Simulation summary

HfN (hafnium mononitride) in No. 194 | SevenNet-l3i5 (machine-learned potential) | mean atomic volume 11.7 Å³ per atom; vs experiment: HfN (Fm-3m): volume = 11.53 Å³/atom (diffraction)
CuTlSe2 in I-42d | DFT-LDA | mean atomic volume 24.2 Å³ per atom; vs experiment: volume = 24.81 Å³/atom (diffraction)
PbSrIr2O6 in P-6m2 | r²SCAN | mean atomic volume 13.7 Å³ per atom
CuCrTiS4 in Imma | MACE-MPA-0 (machine-learned potential) | mean atomic volume 17.8 Å³ per atom
NiCu2Zn in No. 123 | MACE-MPA-0 (machine-learned potential) | mean atomic volume 12.1 Å³ per atom; vs experiment: volume = 12.01 Å³/atom (diffraction)
Bi4Te2Se in No. 166, under uniaxial strain of -0.8% in the [1-100] direction | GFN1-xTB (tight binding) | mean atomic volume 29.9 Å³ per atom
HfZrTi2O8 in Cm | PET-OMAD-S (machine-learned potential) | mean atomic volume 13.1 Å³ per atom
Li2CuSb in No. 216 | WC | mean atomic volume 15.6 Å³ per atom
ZrMoN2 in No. 187, (0001) biaxial strain, ε = +3% | GGA-PBE | mean atomic volume 11.8 Å³ per atom
Cd2Zn3S4Se in R3m, -3.6% biaxial strain in the (0001) plane | GGA-PBEsol | mean atomic volume 20.9 Å³ per atom
ordered Nb0.5Ta0.5C in No. 166 | MACE-MPA-0 (machine-learned potential) | mean atomic volume 11.3 Å³ per atom
ordered Sn0.375Si0.625 in No. 25 | GGA-PBEsol | mean atomic volume 24.9 Å³ per atom